DFT results

Crystal & Space group & Case & experimental value & Theory & Remark & Result \\
\hline
Au2SO3 & P21/c, No. 14 & - & - & SevenNet-0 (machine-learned potential) & doubtful: it relaxed to a cell whose proportions differ from the given one's by over 8% & bulk modulus 9 GPa \\
FeRuPt4Ni4 & P4mm, No. 99 & +1.5% biaxial strain in the (110) plane, other dimensions held & - & MACE-MPA-0 (machine-learned potential) & - & energy relative to the unstrained cell 8.716 meV/atom; mean in-plane stress, positive in tension 6.701 GPa \\
AuAg & P4/nmm & - & - & SCAN+rVV10 & - & computed band gap 0.00 eV \\
C40 CrSi2 & - & - & band gap = 0.35 eV (C40, single crystal) & r²SCAN50 & - & computed band gap 4.05 eV \\
BiCrCl6 & C2, No. 5 & on the lattice of BiCrBr6 & - & r²SCAN+rVV10 & - & net moment 0.38 μB/atom \\
IrSnS4 & P2/m & - & - & rVV10 & - & density of states within about 0.2 eV of the Fermi level 0.506 states/eV per atom; shear modulus (Hill average) 32.14 GPa; Young's modulus (Hill average) 81.40 GPa; Poisson's ratio (Hill average) 0.267 \\
RuNi3Cu4 & Cmm2, No. 35 & - & - & HSE06 hybrid DFT & - & net moment 0.53 μB/atom \\
CePt & Cmcm & +2.4% uniaxial strain along [100] & CePt (Cmcm): a = 3.884, b = 10.845, c = 4.516 Å (diffraction, on the paper's own axes) & DFT (PBEsol) & - & lattice constant a 3.880 Å; lattice constant b 10.89 Å; lattice constant c 4.273 Å; density 12.33 g/cm³; mean distance to the nearest neighbour 2.922 Å; shortest distance from Pt to its first shell of neighbours 2.922 Å \\
CoAsO4 & P2/m, No. 10 & - & - & mBEEF & - & mean electron mass 1.10 m_e \\
In2Ga2PSb3 & P3m1, No. 156 & -2.4% biaxial strain in the (0001) plane & - & HSE06 hybrid DFT & - & computed band gap 0.00 eV \\
LuSc3O6 & R-3, No. 148 & - & - & r²SCAN0 & - & computed band gap 7.06 eV \\
MgV2O5 & Cmcm, No. 63 & at 12 GPa & - & HSE06 hybrid DFT & - & computed band gap 3.40 eV \\
MgRuCuZn & Pmmm, No. 47 & - & - & LAK & - & density of states within about 0.2 eV of the Fermi level 0.400 states/eV per atom; mean Fermi velocity 4.675 10⁵ m/s \\
C4H4As8 & P21/c & at 16 GPa & - & HSE06 hybrid DFT & doubtful: the k-points may have missed a band edge, or a crossing of bands & computed band gap 0.21 eV \\
Cu2FeAlO4 & P-3m1, No. 164 & - & - & MS-PBEl & - & net moment 0.44 μB/atom \\
C10H8Br2Cl2N2Pt & P-1, No. 2 & - & - & rVV10 & - & computed smallest direct gap 1.923 eV \\
TaNb2WS8 & P-6m2 & - & - & DFT-LDA & - & density of states within about 0.4 eV of the Fermi level 0.533 states/eV per atom \\
Fe3Pt2Pd & P4/mmm, No. 123 & spins parallel & - & DFT (PBEsol) & - & volume 13.3 Å³/atom \\
WAu3 & Pmmn, No. 59 & - & - & TM & - & density of states within about 0.4 eV of the Fermi level 0.990 states/eV per atom \\
Ca2Si3O8 & C2/m & +0.5% biaxial strain in the (001) plane & - & DFT (PBEsol) & - & volume 10.5 Å³/atom \\
SrNiSO6 & P312, No. 149 & - & - & DFT (PBEsol) & - & mean electron mass 2.70 m_e \\
Nb2Ru5 & R-3m, No. 166 & on the lattice of Mo2Ru5 & - & HSE06 hybrid DFT & - & density of states within about 0.2 eV of the Fermi level 0.967 states/eV per atom \\
SrScAgSSe2 & Cmcm, No. 63 & - & - & SevenNet-0 (machine-learned potential) & - & volume 23.2 Å³/atom \\
Ba4Ir4Ga2SiGe & I4mm, No. 107 & - & - & MS-B86bl & - & density of states within about 0.4 eV of the Fermi level 0.530 states/eV per atom \\